Computed values

Sr in No. 225 by DFT-PBEsol -> volume 52 Å³ per atom [experiment: volume 56.32 Å³/atom (diffraction)]
paraelectric BaAl2O4, +1.5% axial strain in the [0001] direction by DFT-HSE06 -> volume 15 Å³ per atom [experiment: unstrained BaAl2O4 (P6322): volume 14.82 Å³/atom (diffraction)]